DFT results

magnetite (Fe3O4); r²SCAN+D3 (remark: D3 may have made this false; without LO-TO splitting); highest Γ-point phonon frequency: 668 cm⁻¹ [lab value: highest zone-centre phonon 668 cm⁻¹ (magnetite, single crystal, A1g, highest of the Raman-active modes, polarized Raman)]
BiCu3S3 in P2_12_12_1; vdW-DF-cx (remark: it relaxed far from the starting structure; without LO-TO splitting); highest Γ-point phonon frequency: 353 cm⁻¹ [lab value: BiCu3S3 (P212121): highest zone-centre phonon 331 cm⁻¹ (film, Raman)]
molybdite (MoO3); r²SCAN+rVV10 (remark: without LO-TO splitting); highest Γ-point phonon frequency: 1058 cm⁻¹ [lab value: highest zone-centre phonon 996 cm⁻¹ (298 K, b_u Mo-O stretch, infrared)]
HgCr2S4 in Fd-3m; optB88-vdW (remark: without LO-TO splitting); highest Γ-point phonon frequency: 370 cm⁻¹
cubic Cs2AgBiBr6; PBE (remark: without LO-TO splitting); highest Γ-point phonon frequency: 160 cm⁻¹ [lab value: highest zone-centre phonon 175 cm⁻¹ (single crystal, Raman spectroscopy at 532 nm)]
GdFeO3 perovskite; LDA (remark: without LO-TO splitting); highest Γ-point phonon frequency: 630 cm⁻¹ [lab value: highest zone-centre phonon 640.5 cm⁻¹ (powder, 80 K, Raman)]
rock-salt PbTe; optB88-vdW (remark: without LO-TO splitting); highest Γ-point phonon frequency: 32 cm⁻¹ [lab value: highest zone-centre phonon 31.46 cm⁻¹ (rocksalt, 296 K, inelastic neutron scattering)]
rock-salt EuSe in Fm-3m; r²SCAN+D3 (remark: without LO-TO splitting); highest Γ-point phonon frequency: 140 cm⁻¹ [lab value: zone-centre TO phonon 130 cm⁻¹ (cubic, 4.2 K, Raman scattering)]
orthorhombic NdGaO3; revTPSS (remark: without LO-TO splitting); highest Γ-point phonon frequency: 678 cm⁻¹
EuPd2Si2 in I4/mmm; PET-OMat, harmonic, on a structure that the potential relaxed and DFT didn't (remark: without LO-TO splitting); highest Γ-point phonon frequency: 364 cm⁻¹ [lab value: highest zone-centre phonon 339 cm⁻¹ (tetragonal ThCr2Si2-type, single crystal, 300 K, Raman scattering)]
zero-dimensional perovskite Cs4PbBr6 in R-3c; PBE+D3 (remark: without LO-TO splitting); highest Γ-point phonon frequency: 121 cm⁻¹ [lab value: Cs4PbBr6 (R-3c): highest zone-centre phonon 126 cm⁻¹ (film, Raman spectroscopy)]
1T-VSe2 in P-3m1; optB88-vdW (remark: without LO-TO splitting); highest Γ-point phonon frequency: 323 cm⁻¹
rock-salt RbBr in Fm-3m; optB88-vdW (remark: without LO-TO splitting); highest Γ-point phonon frequency: 94 cm⁻¹ [lab value: RbBr (Fm-3m): highest zone-centre phonon 88 cm⁻¹ (film, far-infrared transmission)]
chalcopyrite ZnGeP2 in I-42d; AM05 (remark: without LO-TO splitting); highest Γ-point phonon frequency: 385 cm⁻¹ [lab value: highest zone-centre phonon 399 cm⁻¹ (optical phonon spectroscopy)]
KYbW2O8 in C2/c; r²SCAN+rVV10 (remark: without LO-TO splitting); highest Γ-point phonon frequency: 939 cm⁻¹
3R-LaCuO2; vdW-DF-cx (remark: without LO-TO splitting); highest Γ-point phonon frequency: 641 cm⁻¹ [lab value: highest zone-centre phonon 652 cm⁻¹ (3-layer polytype, powder, Raman)]
skutterudite CoSb3; PET-OMAD, harmonic, on a structure that the potential relaxed and DFT didn't (remark: without LO-TO splitting); highest Γ-point phonon frequency: 270 cm⁻¹ [lab value: highest zone-centre phonon 275 cm⁻¹ (skutterudite, infrared-active Fu mode, far-infrared reflection)]
scheelite-type CaMoO4 in I41/a; PBEsol, harmonic, on the crystal relaxed again in that (remark: without LO-TO splitting); highest Γ-point phonon frequency: 879 cm⁻¹ [lab value: highest zone-centre phonon 877 cm⁻¹ (Raman spectroscopy)]
portlandite (Ca(OH)2); MS2 (remark: without LO-TO splitting); highest Γ-point phonon frequency: 3739 cm⁻¹ [lab value: highest zone-centre phonon 3645 cm⁻¹ (brucite type, powder, infrared spectroscopy)]
Rb2ZrF6 in P-3m1; PET-MAD, harmonic, on a structure that the potential relaxed and DFT didn't (remark: without LO-TO splitting); highest Γ-point phonon frequency: 565 cm⁻¹
rock-salt LaS in Fm-3m; r²SCAN0 (remark: without LO-TO splitting); highest Γ-point phonon frequency: 267 cm⁻¹
perovskite KCuF3 in I4/mcm; optB88-vdW (remark: without LO-TO splitting); highest Γ-point phonon frequency: 465 cm⁻¹
rutile RuO2; PBE+D3 (remark: without LO-TO splitting); highest Γ-point phonon frequency: 698 cm⁻¹ [lab value: highest zone-centre phonon 716 cm⁻¹ (rutile, single crystal, B2g, highest of Raman-active modes only, Raman scattering)]
Ba2CuTeO6 in C2/m; vdW-DF-cx (remark: without LO-TO splitting); highest Γ-point phonon frequency: 654 cm⁻¹
anatase TiO2; r²SCANh (remark: without LO-TO splitting); highest Γ-point phonon frequency: 642 cm⁻¹ [lab value: highest zone-centre phonon 639 cm⁻¹ (anatase, powder, Raman)]
LiYF4 in I4_1/a; PBE0 (remark: without LO-TO splitting); highest Γ-point phonon frequency: 450 cm⁻¹ [lab value: highest zone-centre phonon 447 cm⁻¹ (Raman)]
spinel ZnCr2O4; MS2 (remark: without LO-TO splitting); highest Γ-point phonon frequency: 691 cm⁻¹ [lab value: highest zone-centre phonon 688 cm⁻¹ (cubic spinel, single crystal, 300 K, Raman scattering)]
LiF in Fm-3m; vdW-DF2 (remark: without LO-TO splitting); highest Γ-point phonon frequency: 266 cm⁻¹ [lab value: highest zone-centre phonon 305.2 cm⁻¹]
normal spinel ZnFe2O4; PET-OMat, harmonic, on a structure that the potential relaxed and DFT didn't (remark: without LO-TO splitting); highest Γ-point phonon frequency: 633 cm⁻¹ [lab value: highest zone-centre phonon 647 cm⁻¹ (spinel, 300 K, Raman spectroscopy)]
1T-PtS2 in P-3m1; PET-OMat, harmonic, on a structure that the potential relaxed and DFT didn't (remark: without LO-TO splitting); highest Γ-point phonon frequency: 327 cm⁻¹ [lab value: PtS2 (P-3m1): highest zone-centre phonon 343 cm⁻¹ (film, Raman)]
double perovskite Ba2MgWO6 in Fm-3m; rev-vdW-DF2 (remark: without LO-TO splitting); highest Γ-point phonon frequency: 795 cm⁻¹ [lab value: highest zone-centre phonon 812 cm⁻¹ (powder, Raman)]
312 MAX phase Ti3GeC2; revPBE+D3 (remark: without LO-TO splitting); highest Γ-point phonon frequency: 699 cm⁻¹ [lab value: highest zone-centre phonon 664 cm⁻¹ (highest Raman-active mode, A1g, Raman spectroscopy)]